DFT results

According to GGA-PBE, SOD-MgO (remark: without LO-TO splitting) has a top optical phonon of 671 cm-1. As measured, MgO (rocksalt, Fm-3m) has a highest zone-centre phonon of 396 cm⁻¹ (single crystal, 300 K, infrared spectroscopic ellipsometry).

At the PBE+D3(BJ) level, ZrSnS4 [No. 10] (remark: without LO-TO splitting) shows a top optical phonon of 329 cm-1.

At the GGA-PBEsol level, K2TaNbO6 [No. 38] (-0.75% (001) biaxial strain) (remark: without LO-TO splitting) shows a top optical phonon of 882 cm-1.

According to rigid-ion Morse (force field), cubic BaTiO3 (under uniaxial strain of -1.6% in the [110] direction) (remark: without LO-TO splitting) has a top optical phonon of 662 cm-1. As measured, unstrained BaTiO3 (P4mm) has a highest zone-centre phonon of 519 cm⁻¹ (polycrystal, Raman).

According to PBE+D3(BJ), Al2NP [No. 160] (+2% (0001) biaxial strain) (remark: without LO-TO splitting) has a top optical phonon of 645 cm-1.

At the PET-MAD-S 1.6+D3(BJ) (machine-learned potential) level, WSSe [No. 164] (remark: without LO-TO splitting) shows a top optical phonon of 417 cm-1. Experiment gives WSSe (P3m1) a highest zone-centre phonon of 422 cm⁻¹ (film, 1 layer, 10 K, Raman).

At the rigid-ion Morse (force field) level, TiSi2O6 [No. 21] (remark: without LO-TO splitting) shows a top optical phonon of 1065 cm-1.

According to PET-OMat-S (machine-learned potential), Hf3Zr2CN4 [No. 160] (remark: without LO-TO splitting) has a top optical phonon of 607 cm-1.

At the MACE-MPA-0 (machine-learned potential) level, Mg7Mn [No. 225] (remark: not the ground state; without LO-TO splitting) shows a top optical phonon of 253 cm-1.

According to GGA-PBEsol, rock-salt CrN [No. 225] (remark: not the ground state; without LO-TO splitting) has a top optical phonon of 275 cm-1. When CrN (Fm-3m) is measured, the highest zone-centre phonon is 403 cm⁻¹ (film, 300 K, far-infrared ellipsometry).

According to GGA-PBEsol, pyrite IrS2 (remark: without LO-TO splitting) has a top optical phonon of 414 cm-1.

At the GGA-PBEsol level, wurtzite InP [No. 186] (under uniaxial strain of +4.5% in the [0001] direction) (remark: without LO-TO splitting) shows a top optical phonon of 307 cm-1. When unstrained InP (zinc blende, F-43m) is measured, the highest zone-centre phonon is 305 cm⁻¹ (single crystal, 300 K, Raman scattering).